Computed values

formula & space group & system & experimental value & method & result \\
\hline
Hf4NbC5 & I4/m & - & - & r²SCAN+SOC & calculated energy band gap 0.0 eV \\
ordered W0.5Mo0.5Se2 & P-6m2 & P-6m2 ordering, 50% unlike pairs & W0.5Mo0.5Se2 (monolayer, P63/mmc): optical gap = 1.65 eV (monolayer, 12 K, photoluminescence) & mBEEF & calculated energy band gap 1.3 eV \\
SnPtS4 & P-4m2 & - & - & optB88-vdW & atomic volume 22 Å³ per atom \\
D022 VPt3 & I4/mmm & - & - & PBEsol+DMFT & largest screened d-shell local moment in the paramagnetic phase 0.655 Bohr magnetons; maximum instantaneous local moment of a d shell 1.980 Bohr magnetons; quasiparticle mass enhancement factor m*/mb 1.407 \\
Ga2LaSi2 & P-3m1 & - & - & optB88-vdW & electronic density of states near the Fermi level (within about 0.2 eV) 0.396 states/eV per atom \\
Co7NiGe4 & C2/m & - & - & optPBE-vdW & net spin moment 0.2 μB/atom \\
ordered Hf1.5Zr0.5Ni2GaSb & C2 & - & - & HSE06 hybrid DFT & calculated Eg^dir 0.639 eV \\
Ti3Cu4 & I4/mmm & - & formation enthalpy = -68 kJ/mol, or -0.1 eV/atom (calorimetry) & GGA-PBEsol & ΔHf -0.1 eV/atom \\